Relaxed structures from a DFT study of Ce on Y's site in Y3Al5O12 (Ia-3d)

They can include metastable forms and reference structures, such as a clean host or a free molecule. Learned potentials proposed many of the starting structures, and made any amorphous part.

A periodic cell (Al20CeO48Y11, charge +1), relaxed in HSE06 with forces of up to 0.17 eV/Å left:
80
Lattice="6.0052 6.0052 -6.0052 6.0052 6.0052 6.0052 6.0052 -6.0052 -6.0052" pbc="T T T"
O 11.659 0.597 -10.198
Al 10.48 -0.001 -9.01
Al 9.009 3.001 -9.007
O 13.228 2.38 -8.648
O 9.369 1.211 -8.4
Al 12.005 3.002 -7.507
O 8.407 3.371 -7.218
O 7.796 -0.367 -6.608
O 6.604 -4.217 -6.365
O 11.414 1.782 -6.376
O 12.614 4.211 -6.377
Al 9.008 -1.501 -6.006
Al 12.003 0.001 -5.982
Y 9.002 1.502 -6.006
Al 9.016 4.5 -6.007
Y 15.006 4.501 -6.01
Al 12.011 6.001 -6.007
O 6.609 1.793 -5.64
O 10.223 -0.365 -5.409
O 7.793 5.641 -5.386
O 13.801 6.37 -5.409
O 8.413 -2.647 -4.794
O 14.412 2.633 -4.798
O 9.608 3.369 -4.789
Y 6.009 -2.968 -4.515
Al 6 3.002 -4.509
Y 12.019 3.001 -4.509
O 6.37 -0.608 -4.218
O 12.381 0.601 -4.216
O 11.652 5.394 -4.218
O 8.64 1.21 -3.607
O 15.375 4.792 -3.616
O 9.364 7.193 -3.604
O 4.801 2.399 -3.366
O 7.222 3.625 -3.368
O 13.225 8.408 -3.372
Al 9.018 -2.976 -3.004
Y 4.506 -0.001 -3.006
Al 7.504 -0.001 -3.005
Y 10.51 -0.001 -3.006
Al 9.018 2.975 -3.007
Ce 7.514 6.006 -3.006
Al 10.541 6.005 -3.006
Y 13.512 6.005 -3.005
O 4.801 -2.401 -2.645
O 10.799 2.402 -2.642
O 13.225 3.601 -2.64
O 8.641 -1.211 -2.404
O 2.641 1.211 -2.398
O 9.363 4.815 -2.407
O 6.37 0.607 -1.793
O 5.654 5.407 -1.818
O 11.652 6.614 -1.793
Y 6.008 2.966 -1.495
Al 12.013 3 -1.505
Y 12.019 9.008 -1.503
O 8.413 2.645 -1.217
O 3.616 3.374 -1.217
O 9.608 8.64 -1.222
O 4.209 -0.361 -0.605
O 10.223 0.363 -0.601
O 7.793 6.368 -0.626
O 11.4 4.215 -0.375
Al 12.003 -0.002 -0.03
Y 3.002 1.509 -0.037
Al 9.008 1.5 -0.005
Y 9.008 4.494 0.032
Al 12.011 6.008 -0.004
Al 9.016 7.509 -0.004
O 5.395 1.788 0.369
O 6.603 4.215 0.353
O 11.414 10.227 0.365
O 10.214 6.365 0.6
O 9.621 2.629 1.212
Al 6.007 3.003 1.499
O 8.646 4.792 2.392
O 4.793 3.602 2.635
Al 7.512 6.004 3
Al 9.009 9.008 2.996
O 6.375 5.403 4.21

A periodic cell (Al20CeO48Y11, net moment 1 μB), relaxed in HSE06:
80
Lattice="6.0052 6.0052 -6.0052 6.0052 6.0052 6.0052 6.0052 -6.0052 -6.0052" pbc="T T T"
O 11.574 0.62 -10.246
Al 10.476 -0.004 -9.008
O 13.23 2.457 -8.653
O 9.355 1.213 -8.405
Al 12.007 3.015 -7.51
O 8.401 3.361 -7.225
O 7.802 -0.369 -6.612
O 6.602 -4.213 -6.371
O 11.409 1.791 -6.382
O 12.617 4.215 -6.37
Al 9.012 -1.504 -6.011
Al 6.011 -0.005 -6.009
Al 11.995 -0.009 -5.99
Y 9.005 1.5 -6.006
Al 9.014 4.499 -6.027
Y 15.009 4.502 -6.012
O 6.61 1.784 -5.649
O 7.792 5.642 -5.467
O 10.211 -0.365 -5.39
O 13.807 6.369 -5.407
O 8.409 -2.64 -4.802
O 14.406 2.639 -4.794
O 9.608 3.373 -4.799
Y 6.001 -2.991 -4.51
Al 5.998 2.981 -4.51
Y 12.012 2.998 -4.508
O 6.372 -0.603 -4.216
O 12.367 0.604 -4.211
O 11.661 5.397 -4.223
O 8.65 1.203 -3.613
O 15.361 4.786 -3.612
O 9.448 7.246 -3.634
O 4.785 2.393 -3.37
O 7.22 3.542 -3.366
O 13.215 8.402 -3.372
Al 9.021 -2.986 -3.013
Y 4.504 -0.003 -3.006
Al 7.51 -0.003 -3.006
Y 10.508 -0.003 -3.007
Al 9.023 2.979 -3
Al 15.005 2.998 -3.005
Ce 7.51 5.991 -3.017
Al 10.541 6.006 -3.007
Y 13.51 6.002 -3.007
O 4.786 -2.4 -2.642
O 10.805 2.383 -2.643
O 13.215 3.602 -2.64
O 8.65 -1.207 -2.399
O 2.634 1.206 -2.404
O 9.445 4.766 -2.383
O 6.372 0.599 -1.797
O 5.565 5.376 -1.764
O 11.661 6.608 -1.79
Y 5.999 2.988 -1.499
Al 12.006 3.002 -1.504
Y 12.012 9.007 -1.505
O 8.411 2.637 -1.211
O 3.598 3.357 -1.217
O 9.609 8.633 -1.212
O 4.222 -0.367 -0.611
O 10.213 0.36 -0.62
O 7.787 6.362 -0.546
O 11.413 4.213 -0.361
Al 6.012 -0.001 -0.005
Al 11.995 0.003 -0.024
Y 3.009 1.503 -0.015
Al 9.011 1.499 -0.002
Y 9.01 4.498 0.009
Al 9.01 7.505 0.011
O 5.408 1.787 0.354
O 6.603 4.207 0.362
O 11.41 10.215 0.37
O 10.226 6.367 0.603
O 9.604 2.642 1.21
Al 6 2.997 1.498
O 8.64 4.793 2.397
O 4.8 3.619 2.637
Al 9.001 3 2.997
Al 7.501 6.002 2.999
O 6.362 5.396 4.205

A periodic cell (Al20CeO48Y11, charge -1, net moment 2 μB), relaxed in HSE06 with forces of up to 0.15 eV/Å left:
80
Lattice="6.0052 6.0052 -6.0052 6.0052 6.0052 6.0052 6.0052 -6.0052 -6.0052" pbc="T T T"
O 11.536 0.605 -10.262
Al 10.469 -0.003 -9.007
O 13.245 2.481 -8.608
O 9.35 1.218 -8.411
Al 12.006 3.026 -7.499
O 8.406 3.353 -7.231
O 7.809 -0.366 -6.613
O 6.595 -4.228 -6.402
O 11.399 1.802 -6.374
O 12.615 4.225 -6.359
Al 9.021 -1.498 -6.01
Al 6.011 -0.016 -6.003
Al 12 0.002 -5.99
Y 9.007 1.498 -6.009
Al 9.019 4.492 -6.036
Y 15.011 4.504 -6.008
O 6.61 1.779 -5.657
O 7.78 5.6 -5.487
O 10.218 -0.357 -5.383
O 13.814 6.37 -5.404
O 8.422 -2.607 -4.783
O 14.411 2.648 -4.786
O 9.62 3.37 -4.807
Y 6.037 -3.038 -4.503
Al 5.996 2.975 -4.518
Y 12.015 3.004 -4.505
O 6.381 -0.592 -4.215
O 12.367 0.616 -4.205
O 11.668 5.406 -4.224
O 8.655 1.2 -3.624
O 15.355 4.784 -3.604
O 9.49 7.265 -3.618
O 4.785 2.4 -3.375
O 7.233 3.523 -3.406
O 13.213 8.403 -3.372
Al 9.024 -2.983 -3.002
Y 4.506 -0.002 -3.004
Al 7.515 0 -3.005
Y 10.511 0 -3.005
Al 2.998 2.995 -2.99
Al 9.021 2.984 -3.009
Ce 7.513 5.998 -3.023
Al 10.549 6.007 -3.005
Y 13.512 6.004 -3.005
O 4.788 -2.404 -2.635
O 10.804 2.38 -2.648
O 13.212 3.606 -2.64
O 8.656 -1.199 -2.386
O 2.632 1.207 -2.411
O 9.479 4.755 -2.396
O 6.381 0.592 -1.796
O 11.67 6.603 -1.786
O 5.53 5.392 -1.749
Y 6.025 3.033 -1.506
Al 12.001 3.003 -1.507
Y 12.014 9.005 -1.507
O 8.419 2.614 -1.227
O 3.584 3.36 -1.21
O 9.623 8.641 -1.203
O 4.225 -0.369 -0.604
O 10.216 0.357 -0.626
O 7.779 6.401 -0.527
O 11.43 4.209 -0.362
Al 6.011 0.015 -0.007
Al 11.998 -0.005 -0.022
Y 2.977 1.499 0.036
Al 9.018 1.499 -0.003
Y 8.989 4.507 -0.033
Al 9.016 7.515 0.019
O 5.426 1.796 0.355
O 6.598 4.225 0.388
O 11.398 10.207 0.364
O 10.229 6.374 0.598
O 9.591 2.643 1.204
Al 5.997 3.001 1.501
O 8.637 4.794 2.406
O 4.801 3.629 2.643
Al 9.006 3.006 2.984
Al 7.502 6.004 3
O 6.361 5.386 4.2

A periodic cell (Al20CeO48Y11, charge -3), relaxed in HSE06 with forces of up to 0.27 eV/Å left:
80
Lattice="6.0052 6.0052 -6.0052 6.0052 6.0052 6.0052 6.0052 -6.0052 -6.0052" pbc="T T T"
O 11.575 0.612 -10.235
Al 10.473 0.009 -9.003
O 13.223 2.447 -8.639
O 9.366 1.234 -8.418
Al 12.004 3.008 -7.506
O 8.421 3.384 -7.22
O 7.794 -0.389 -6.596
O 6.611 -4.222 -6.365
O 11.401 1.787 -6.392
O 12.603 4.215 -6.385
Al 9.007 -1.509 -5.998
Al 11.982 -0.001 -5.965
Y 9 1.499 -6
Al 9.015 4.504 -6.013
Y 15.031 4.493 -6.014
Al 6.006 5.996 -6.006
O 6.582 1.757 -5.623
O 7.796 5.636 -5.45
O 10.21 -0.389 -5.374
O 13.809 6.378 -5.411
O 8.404 -2.641 -4.786
O 14.436 2.621 -4.764
O 9.616 3.391 -4.788
Y 5.986 -3.011 -4.504
Al 5.997 2.963 -4.499
Y 12.013 2.995 -4.499
O 6.372 -0.61 -4.214
O 12.389 0.601 -4.196
O 11.65 5.417 -4.239
O 8.635 1.189 -3.608
O 15.379 4.783 -3.585
O 9.434 7.225 -3.618
O 4.789 2.397 -3.358
O 7.258 3.512 -3.423
O 13.216 8.412 -3.385
Y 4.505 0.006 -3.01
Al 7.506 -0.013 -3.002
Y 10.511 -0.026 -2.981
Al 3.005 3.005 -2.985
Al 9.036 2.956 -3.002
Al 10.543 5.997 -3.014
Y 13.509 6.007 -2.998
Al 9.008 9.006 -2.996
Ce 7.496 5.924 -2.92
O 4.786 -2.401 -2.635
O 10.807 2.369 -2.61
O 13.222 3.59 -2.614
O 8.619 -1.229 -2.399
O 2.639 1.21 -2.394
O 9.503 4.727 -2.394
O 6.376 0.571 -1.794
O 11.636 6.582 -1.781
O 5.504 5.398 -1.726
Al 12.011 2.994 -1.493
Y 6.088 3.077 -1.5
Y 12 9.012 -1.492
O 8.428 2.561 -1.231
O 3.575 3.361 -1.202
O 9.589 8.59 -1.213
O 4.224 -0.368 -0.603
O 10.243 0.376 -0.588
O 7.758 6.42 -0.512
O 11.438 4.203 -0.357
Y 8.927 4.495 -0.075
Al 6.023 0.002 -0.011
Y 3.022 1.501 0.004
Al 9.028 1.489 0.015
Al 12.006 5.986 -0.002
Al 9.016 7.499 0.039
O 5.423 1.785 0.358
O 6.585 4.231 0.435
O 11.424 10.218 0.416
O 10.224 6.358 0.607
O 9.592 2.637 1.217
Al 5.986 2.986 1.508
O 8.639 4.795 2.428
O 4.771 3.585 2.621
Al 8.992 3.012 2.997
Al 7.511 6.003 3.013
O 6.398 5.406 4.23

A periodic cell (Al20CeO48Y11, charge -3, net moment 2 μB), relaxed in HSE06:
80
Lattice="6.0052 6.0052 -6.0052 6.0052 6.0052 6.0052 6.0052 -6.0052 -6.0052" pbc="T T T"
O 11.514 0.606 -10.255
Al 10.461 -0.002 -8.998
O 13.241 2.463 -8.574
O 9.344 1.22 -8.404
Al 11.995 3.022 -7.49
O 8.427 3.35 -7.22
O 7.807 -0.369 -6.608
O 6.6 -4.241 -6.431
O 11.385 1.799 -6.364
O 12.591 4.216 -6.353
Y 15.088 4.493 -6.073
Al 9.023 -1.497 -6.004
Al 11.983 -0.001 -5.966
Y 8.992 1.494 -5.994
Al 9.024 4.487 -6.027
Al 6.006 5.999 -6.005
O 6.594 1.769 -5.654
O 7.776 5.57 -5.466
O 10.21 -0.357 -5.385
O 13.821 6.356 -5.401
O 8.413 -2.579 -4.768
O 14.424 2.648 -4.772
O 9.632 3.36 -4.805
Y 6.07 -3.085 -4.499
Al 6.01 2.955 -4.501
Y 12.026 2.987 -4.503
O 6.371 -0.581 -4.221
O 12.362 0.616 -4.186
O 11.675 5.401 -4.223
O 8.658 1.182 -3.62
O 15.354 4.782 -3.572
O 9.502 7.25 -3.611
O 4.796 2.395 -3.362
O 7.266 3.491 -3.424
O 13.204 8.401 -3.358
Y 4.505 -0.008 -2.997
Al 7.507 -0.004 -3.014
Al 3.012 3.001 -2.979
Al 9.035 2.962 -3.004
Ce 7.506 5.987 -2.984
Al 10.555 5.993 -3.002
Y 13.513 6.012 -3.008
Al 9.006 9.005 -2.998
Y 10.509 -0.082 -2.924
O 4.787 -2.408 -2.63
O 10.809 2.382 -2.649
O 13.21 3.603 -2.637
O 8.597 -1.227 -2.39
O 2.639 1.215 -2.423
O 9.505 4.731 -2.403
O 6.382 0.574 -1.796
O 11.668 6.571 -1.781
O 5.507 5.405 -1.731
Al 11.995 3 -1.508
Y 6.08 3.077 -1.495
Y 11.936 9.072 -1.496
O 8.434 2.559 -1.229
O 3.573 3.357 -1.195
O 9.605 8.568 -1.213
O 4.221 -0.372 -0.596
O 10.244 0.401 -0.602
O 7.747 6.426 -0.491
O 11.438 4.196 -0.357
Y 8.931 4.496 -0.076
Al 6.018 0.005 -0.01
Al 9.021 1.491 0.026
Al 12.001 5.98 -0.001
Al 9.003 7.503 0.046
Y 2.937 1.495 0.083
O 5.45 1.779 0.357
O 6.579 4.231 0.443
O 11.414 10.218 0.437
O 10.217 6.362 0.606
O 9.563 2.644 1.223
Al 5.991 2.975 1.511
O 8.632 4.797 2.425
O 4.768 3.601 2.6
Al 8.995 3.012 2.996
Al 7.506 6.014 3.005
O 6.417 5.391 4.229

A periodic cell (Al20CeO48Y11, charge +1), relaxed in DD-RSH-CAM:
80
Lattice="6.0052 6.0052 -6.0052 6.0052 6.0052 6.0052 6.0052 -6.0052 -6.0052" pbc="T T T"
O 11.663 0.576 -10.198
Al 10.482 -0.001 -9.011
Al 9.008 3.001 -9.007
O 13.221 2.383 -8.652
O 9.368 1.209 -8.416
Al 12.005 2.999 -7.507
O 8.422 3.37 -7.214
O 7.798 -0.365 -6.593
O 6.591 -4.215 -6.362
O 11.43 1.784 -6.372
O 12.6 4.208 -6.376
Al 9.008 -1.501 -6.006
Al 12.002 0 -5.981
Y 9.001 1.501 -6.006
Al 9.016 4.501 -6.005
Y 15.007 4.503 -6.01
Al 12.013 6 -6.007
O 6.594 1.796 -5.64
O 10.22 -0.363 -5.422
O 7.799 5.645 -5.39
O 13.804 6.368 -5.424
O 8.426 -2.649 -4.797
O 14.427 2.634 -4.802
O 9.592 3.365 -4.791
Y 6.006 -2.965 -4.519
Al 6 3.005 -4.509
Y 12.019 3 -4.507
O 6.367 -0.594 -4.216
O 12.381 0.584 -4.216
O 11.653 5.41 -4.215
O 8.641 1.209 -3.59
O 15.374 4.795 -3.6
O 9.359 7.192 -3.582
O 4.803 2.415 -3.364
O 7.216 3.62 -3.364
O 13.222 8.423 -3.369
Al 9.019 -2.976 -3.005
Y 4.505 -0.001 -3.006
Al 7.503 -0.001 -3.006
Y 10.511 -0.001 -3.006
Al 9.02 2.975 -3.006
Ce 7.511 6.004 -3.006
Al 10.539 6.004 -3.006
Y 13.513 6.004 -3.006
O 4.803 -2.417 -2.647
O 10.801 2.415 -2.643
O 13.223 3.586 -2.642
O 8.641 -1.211 -2.421
O 2.644 1.209 -2.412
O 9.359 4.816 -2.429
O 6.367 0.593 -1.796
O 5.658 5.428 -1.818
O 11.652 6.599 -1.796
Y 6.006 2.962 -1.493
Al 12.013 2.999 -1.505
Y 12.019 9.009 -1.504
O 8.426 2.648 -1.214
O 3.601 3.373 -1.216
O 9.591 8.644 -1.221
O 4.208 -0.36 -0.59
O 10.22 0.361 -0.589
O 7.8 6.364 -0.622
O 11.415 4.214 -0.374
Al 12.002 -0.001 -0.03
Y 3.004 1.511 -0.042
Al 9.009 1.5 -0.005
Y 9.01 4.492 0.036
Al 12.013 6.009 -0.004
Al 9.016 7.508 -0.006
O 5.41 1.789 0.368
O 6.591 4.213 0.351
O 11.43 10.225 0.361
O 10.213 6.363 0.584
O 9.606 2.63 1.21
Al 6.007 3.004 1.499
O 8.649 4.795 2.406
O 4.796 3.589 2.638
Al 7.513 6.004 2.999
Al 9.008 9.008 2.995
O 6.376 5.42 4.21

A periodic cell (Al20CeO48Y11, net moment 1 μB), relaxed in DD-RSH-CAM with forces of up to 0.19 eV/Å left:
80
Lattice="6.0052 6.0052 -6.0052 6.0052 6.0052 6.0052 6.0052 -6.0052 -6.0052" pbc="T T T"
O 11.571 0.604 -10.245
Al 10.469 -0.002 -9.012
O 13.224 2.478 -8.652
O 9.35 1.211 -8.42
Al 12.005 3.021 -7.508
O 8.416 3.358 -7.224
O 7.805 -0.369 -6.596
O 6.586 -4.21 -6.368
O 11.424 1.795 -6.38
O 12.602 4.215 -6.365
Al 9.012 -1.506 -6.009
Al 6.013 -0.005 -6.009
Al 11.995 -0.007 -5.989
Y 9.004 1.499 -6.006
Al 9.013 4.498 -6.027
Y 15.009 4.504 -6.012
O 6.596 1.785 -5.652
O 7.794 5.643 -5.486
O 10.21 -0.363 -5.405
O 13.809 6.369 -5.422
O 8.425 -2.647 -4.804
O 14.42 2.643 -4.794
O 9.595 3.368 -4.804
Y 5.998 -2.989 -4.512
Al 6 2.981 -4.51
Y 12.012 2.998 -4.506
O 6.37 -0.59 -4.213
O 12.364 0.59 -4.208
O 11.667 5.412 -4.22
O 8.652 1.199 -3.599
O 15.355 4.788 -3.597
O 9.446 7.238 -3.612
O 4.787 2.407 -3.369
O 7.218 3.523 -3.365
O 13.212 8.418 -3.372
Al 9.021 -2.985 -3.011
Y 4.503 -0.003 -3.006
Al 7.51 -0.003 -3.006
Y 10.507 -0.004 -3.008
Al 9.022 2.978 -3.001
Al 15.004 2.999 -3.004
Ce 7.513 6.003 -3.005
Al 10.546 6.002 -3.006
Y 13.511 6.002 -3.007
O 4.787 -2.413 -2.645
O 10.806 2.394 -2.646
O 13.212 3.586 -2.64
O 8.652 -1.204 -2.413
O 2.637 1.204 -2.418
O 9.45 4.766 -2.398
O 6.369 0.585 -1.799
O 5.568 5.399 -1.773
O 11.666 6.593 -1.792
Y 6 2.985 -1.502
Al 12.004 3 -1.504
Y 12.013 9.007 -1.506
O 8.427 2.639 -1.209
O 3.586 3.355 -1.214
O 9.593 8.636 -1.208
O 4.22 -0.366 -0.597
O 10.212 0.357 -0.608
O 7.792 6.363 -0.526
O 11.427 4.211 -0.359
Al 6.013 -0.001 -0.004
Al 11.995 0.001 -0.025
Y 3.008 1.499 -0.018
Al 9.013 1.499 -0.003
Y 9.012 4.497 0.01
Al 9.012 7.506 0.016
O 5.42 1.79 0.352
O 6.587 4.205 0.356
O 11.423 10.21 0.365
O 10.225 6.364 0.59
O 9.59 2.644 1.208
Al 5.999 2.999 1.496
O 8.642 4.796 2.41
O 4.801 3.604 2.638
Al 8.999 3 2.997
Al 7.502 6.002 2.999
O 6.359 5.41 4.201

A periodic cell (Al20CeO48Y11, charge -1, net moment 2 μB), relaxed in DD-RSH-CAM with forces of up to 0.11 eV/Å left:
80
Lattice="6.0052 6.0052 -6.0052 6.0052 6.0052 6.0052 6.0052 -6.0052 -6.0052" pbc="T T T"
O 11.52 0.596 -10.265
Al 10.46 -0.001 -9.01
O 13.239 2.501 -8.606
O 9.342 1.218 -8.426
Al 12.003 3.031 -7.496
O 8.42 3.35 -7.23
O 7.813 -0.366 -6.597
O 6.582 -4.228 -6.397
O 11.411 1.807 -6.371
O 12.6 4.224 -6.355
Al 9.021 -1.5 -6.006
Al 6.013 -0.018 -6.003
Al 11.998 0.005 -5.988
Y 9.006 1.497 -6.008
Al 9.019 4.491 -6.037
Y 15.011 4.506 -6.008
O 6.596 1.78 -5.661
O 7.783 5.601 -5.507
O 10.215 -0.356 -5.395
O 13.818 6.37 -5.42
O 8.435 -2.614 -4.784
O 14.426 2.653 -4.786
O 9.609 3.365 -4.813
Y 6.036 -3.047 -4.501
Al 5.999 2.974 -4.519
Y 12.015 3.003 -4.503
O 6.377 -0.579 -4.212
O 12.363 0.603 -4.201
O 11.677 5.421 -4.223
O 8.659 1.194 -3.61
O 15.347 4.786 -3.589
O 9.5 7.26 -3.604
O 4.789 2.416 -3.371
O 7.235 3.497 -3.406
O 13.208 8.419 -3.371
Y 4.507 -0.001 -3.005
Al 7.515 -0.002 -3.006
Y 10.511 -0.001 -3.005
Al 2.997 2.996 -2.988
Al 9.024 2.981 -3.012
Ce 7.511 6.009 -3.013
Al 10.557 6.004 -3.005
Y 13.512 6.005 -3.006
O 10.808 2.388 -2.65
O 4.788 -2.417 -2.639
O 13.208 3.59 -2.64
O 8.658 -1.198 -2.4
O 2.635 1.205 -2.427
O 9.493 4.748 -2.414
O 6.377 0.577 -1.799
O 5.522 5.415 -1.752
O 11.677 6.587 -1.788
Y 6.032 3.043 -1.51
Al 12.001 3 -1.506
Y 12.014 9.005 -1.508
O 8.434 2.616 -1.226
O 3.569 3.355 -1.205
O 9.608 8.642 -1.199
O 4.223 -0.366 -0.589
O 10.213 0.355 -0.616
O 7.781 6.404 -0.501
O 11.447 4.204 -0.357
Al 6.013 0.017 -0.008
Al 11.997 -0.006 -0.02
Y 2.976 1.496 0.043
Al 9.02 1.5 -0.004
Y 8.986 4.509 -0.045
Al 9.017 7.517 0.025
O 5.444 1.801 0.349
O 6.582 4.225 0.382
O 11.411 10.202 0.361
O 10.228 6.37 0.583
O 9.573 2.65 1.199
Al 5.996 3.004 1.499
O 8.64 4.799 2.421
O 4.803 3.616 2.644
Al 3.019 3.02 3.005
Al 9.003 3.007 2.982
Al 7.501 6.005 3.001
O 6.359 5.4 4.198

A periodic cell (Al20CeO48Y11, charge -3), relaxed in DD-RSH-CAM:
80
Lattice="6.0052 6.0052 -6.0052 6.0052 6.0052 6.0052 6.0052 -6.0052 -6.0052" pbc="T T T"
O 11.611 0.613 -10.191
Al 9.023 -2.98 -9.003
Al 10.469 0.017 -8.996
O 13.199 2.411 -8.641
O 9.348 1.235 -8.43
Al 11.995 2.998 -7.503
O 8.461 3.367 -7.2
O 7.8 -0.37 -6.589
O 6.626 -4.209 -6.352
O 11.397 1.786 -6.368
O 12.556 4.195 -6.371
Y 15.15 4.495 -6.134
Al 9 -1.511 -5.997
Y 8.981 1.494 -5.982
Al 9.022 4.499 -6.002
Al 6.023 6.004 -5.988
Al 11.965 -0.005 -5.939
O 6.563 1.766 -5.638
O 10.194 -0.378 -5.411
O 7.818 5.636 -5.413
O 13.819 6.373 -5.428
O 8.387 -2.657 -4.8
O 14.457 2.634 -4.771
O 9.622 3.362 -4.793
Y 5.979 -3 -4.506
Al 6.018 2.959 -4.494
Y 12.037 2.975 -4.499
O 6.349 -0.59 -4.232
O 12.379 0.594 -4.18
O 11.671 5.427 -4.238
O 8.641 1.177 -3.6
O 9.407 7.188 -3.621
O 15.367 4.804 -3.539
O 7.277 3.496 -3.421
O 13.205 8.427 -3.375
O 4.809 2.417 -3.348
Y 4.503 0.011 -3.015
Al 7.491 -0.011 -3.027
Al 9.053 2.935 -3
Al 10.548 5.993 -3.022
Y 13.511 6.028 -3.024
Al 8.991 8.989 -3.004
Y 10.508 -0.142 -2.86
Ce 7.506 5.886 -2.885
O 4.793 -2.414 -2.642
O 10.822 2.409 -2.624
O 13.218 3.582 -2.633
O 8.541 -1.263 -2.442
O 2.659 1.226 -2.414
O 9.498 4.737 -2.419
O 6.368 0.544 -1.809
O 11.654 6.54 -1.801
O 5.513 5.419 -1.734
Al 12.018 2.991 -1.493
Y 6.117 3.112 -1.505
Y 11.877 9.131 -1.494
O 8.443 2.562 -1.227
O 3.556 3.359 -1.197
O 9.558 8.52 -1.245
O 4.214 -0.362 -0.589
O 10.28 0.454 -0.541
O 7.738 6.422 -0.497
O 11.455 4.198 -0.358
Y 8.895 4.505 -0.11
Al 6.04 -0.01 -0.026
Y 3.028 1.501 -0.004
Al 9.023 1.503 0.033
Al 11.993 5.999 -0.024
Al 8.996 7.496 0.041
O 5.446 1.779 0.333
O 6.57 4.23 0.44
O 11.461 10.248 0.485
O 10.204 6.35 0.585
O 9.569 2.665 1.222
Al 5.99 2.968 1.497
O 4.735 3.54 2.549
O 8.644 4.808 2.455
Al 8.973 3.027 3.01
Al 7.521 6.026 3.013
O 6.471 5.442 4.265

A periodic cell (Al20CeO48Y11, charge -3, net moment 2 μB), relaxed in DD-RSH-CAM:
80
Lattice="6.0052 6.0052 -6.0052 6.0052 6.0052 6.0052 6.0052 -6.0052 -6.0052" pbc="T T T"
O 11.508 0.573 -10.266
Al 10.457 -0.013 -9.008
O 13.269 2.517 -8.581
O 9.345 1.208 -8.447
Al 12.018 3.034 -7.498
O 8.435 3.336 -7.221
O 7.821 -0.36 -6.583
O 6.567 -4.244 -6.433
O 11.429 1.775 -6.435
O 12.584 4.216 -6.34
Al 9.019 -1.505 -6.018
Al 6.017 -0.024 -5.981
Al 9.001 4.493 -6.039
Y 14.998 4.493 -6.007
Y 9.098 1.496 -5.913
O 6.566 1.775 -5.65
O 7.749 5.575 -5.519
O 10.246 -0.423 -5.405
O 13.816 6.353 -5.407
O 8.446 -2.577 -4.766
O 14.454 2.645 -4.779
O 9.59 3.431 -4.78
Y 6.086 -3.101 -4.501
Y 11.921 2.911 -4.499
Al 5.989 2.965 -4.51
O 6.375 -0.571 -4.195
O 12.427 0.582 -4.216
O 11.671 5.445 -4.212
O 8.592 1.211 -3.587
O 15.345 4.77 -3.578
O 9.509 7.261 -3.578
O 4.795 2.408 -3.354
O 7.233 3.511 -3.426
O 13.208 8.405 -3.351
Y 10.51 0.076 -3.081
Y 4.504 -0.01 -2.996
Al 7.503 -0.013 -2.979
Al 2.99 2.977 -2.981
Al 9.006 2.99 -2.996
Ce 7.505 6.009 -3.007
Al 10.561 6.003 -2.991
Y 13.511 5.981 -2.985
O 4.804 -2.428 -2.639
O 10.771 2.402 -2.582
O 13.198 3.576 -2.642
O 8.66 -1.193 -2.387
O 2.634 1.19 -2.433
O 9.504 4.751 -2.396
O 6.364 0.542 -1.775
O 11.678 6.579 -1.768
O 5.507 5.396 -1.75
Al 11.997 3.014 -1.499
Y 6.081 3.082 -1.491
Y 12.024 9.011 -1.492
O 8.423 2.563 -1.224
O 3.534 3.34 -1.204
O 9.618 8.635 -1.188
O 4.204 -0.364 -0.577
O 10.208 0.341 -0.593
O 7.779 6.426 -0.511
O 11.479 4.206 -0.34
Y 8.933 4.491 -0.081
Al 5.996 0.011 0.012
Al 11.981 -0.014 -0.028
Al 9.021 1.481 0.011
Al 6.006 5.996 0.011
Al 9.024 7.51 0.036
Y 2.919 1.496 0.097
O 5.455 1.8 0.363
O 6.589 4.224 0.438
O 11.398 10.194 0.371
O 10.219 6.355 0.593
O 9.558 2.636 1.202
Al 5.993 2.989 1.521
O 8.649 4.776 2.457
O 4.805 3.592 2.659
Al 3.032 3.029 3.016
Al 9.018 2.989 2.99
Al 7.51 5.98 3.012
O 6.355 5.391 4.194

A periodic cell (Al20CeO48Y11, charge -3, net moment 2 μB), relaxed in HSE06:
80
Lattice="6.0052 6.0052 -6.0052 6.0052 6.0052 6.0052 6.0052 -6.0052 -6.0052" pbc="T T T"
O 11.514 0.587 -10.268
Al 10.463 -0.012 -9.006
O 13.27 2.497 -8.577
O 9.351 1.21 -8.43
Al 12.015 3.032 -7.496
O 8.419 3.34 -7.223
O 7.818 -0.365 -6.599
O 6.583 -4.247 -6.435
O 11.411 1.775 -6.429
O 12.599 4.217 -6.343
Al 9.021 -1.506 -6.018
Al 6.017 -0.023 -5.983
Al 9.003 4.493 -6.037
Y 14.999 4.492 -6.005
Al 12.002 6.016 -5.993
Y 9.082 1.496 -5.929
O 6.583 1.772 -5.645
O 7.748 5.572 -5.5
O 10.245 -0.417 -5.391
O 13.814 6.358 -5.391
O 8.43 -2.575 -4.763
O 14.436 2.64 -4.777
O 9.608 3.425 -4.78
Y 6.078 -3.089 -4.501
Y 11.938 2.925 -4.499
Al 5.99 2.967 -4.509
O 6.381 -0.587 -4.199
O 12.423 0.6 -4.216
O 11.667 5.426 -4.214
O 8.597 1.211 -3.605
O 15.351 4.77 -3.592
O 9.502 7.261 -3.592
O 4.79 2.393 -3.361
O 7.237 3.528 -3.427
O 13.209 8.391 -3.357
Y 10.51 0.063 -3.068
Y 4.505 -0.01 -2.995
Al 7.505 -0.012 -2.981
Al 2.991 2.978 -2.982
Al 9.006 2.989 -2.997
Ce 7.502 6.01 -3.009
Al 10.555 6.001 -2.992
Y 13.511 5.986 -2.985
O 4.798 -2.412 -2.632
O 10.773 2.388 -2.588
O 13.201 3.594 -2.639
O 8.658 -1.196 -2.373
O 2.629 1.194 -2.417
O 9.499 4.747 -2.382
O 6.37 0.56 -1.772
O 11.671 6.592 -1.769
O 5.511 5.383 -1.745
Al 11.997 3.014 -1.499
Y 6.069 3.069 -1.491
Y 12.025 9.006 -1.492
O 8.409 2.561 -1.228
O 3.553 3.346 -1.21
O 9.632 8.631 -1.191
O 4.21 -0.37 -0.592
O 10.212 0.343 -0.607
O 7.776 6.427 -0.528
O 11.459 4.211 -0.346
Y 8.943 4.49 -0.068
Al 11.983 -0.015 -0.027
Al 9.023 1.482 0.01
Al 6.006 5.997 0.012
Al 9.024 7.509 0.034
Y 2.927 1.497 0.086
O 5.435 1.794 0.368
O 6.604 4.228 0.439
O 11.385 10.197 0.374
O 10.223 6.36 0.609
O 9.577 2.632 1.208
Al 5.99 2.99 1.518
O 8.644 4.773 2.44
O 4.801 3.607 2.658
Al 3.029 3.028 3.016
Al 9.016 2.989 2.991
Al 7.509 5.982 3.013
O 6.357 5.375 4.197
